Calculated properties

r2SCAN+rVV10 predicts that Na2In2GeSe6 (space group Cc) has a theoretical bandgap of 1.82 eV. Measurements on Na2In2GeSe6 (Cc) find a band gap of 2.47 eV (powder, UV-vis-NIR diffuse reflectance).
evGW0 predicts that Be2(BF4)F3 (space group C2) has a theoretical bandgap of 14.48 eV.
DFT-HSE06 gives Cs2Ba(O2)2 (space group I-42d) a theoretical bandgap of 4.11 eV.
DFT-HSE06 predicts that Cs2LiAs7 (space group P21) has a theoretical bandgap of 2.14 eV.
DFT-HSE06 predicts that corundum-type gallium sesquioxide has a theoretical bandgap of 4.62 eV. In experiments on it, the band gap is 5.1 eV (α, corundum).
DFT-r2SCAN gives SiO2N (space group R3) a theoretical bandgap of 5.59 eV.
r2SCANh gives RbLuW2O8 (space group C2/c) a theoretical bandgap of 4.86 eV.
DFT-HSE06 gives Cd2As2Te5 (space group C2) a theoretical bandgap of 1.51 eV.
DFT-HSE06 predicts that Rb2LiLaBr6 (space group Fm-3m) has a theoretical bandgap of 5.29 eV.
HSEsol predicts that CaMg3CdTe5 (space group P1) has a theoretical bandgap of 2.98 eV.
DFT-HSE06 predicts that InAl4P5 (space group R3m) has a theoretical bandgap of 1.78 eV.
DFT-HSE06 gives Cs2RuH5 (space group Cm) a theoretical bandgap of 2.47 eV.
DFT-HSE06 gives shandite Rh3Sn2S2 (space group R-3m) a theoretical bandgap of 0.00 eV.
DFT-HSE06 gives LiBO2 (space group P2/c) a theoretical bandgap of 7.48 eV. As measured, LiBO2 (P21/c) has an optical gap of 7.56 eV (vacuum-UV transmission cutoff).
DFT-r2SCAN predicts that CsNa2Mn3As3 (space group P4/nmm) has a theoretical bandgap of 0.00 eV.
DFT-PBE predicts that calcium dihydride (CaH2) (space group Cmce) has a theoretical bandgap of 0.00 eV.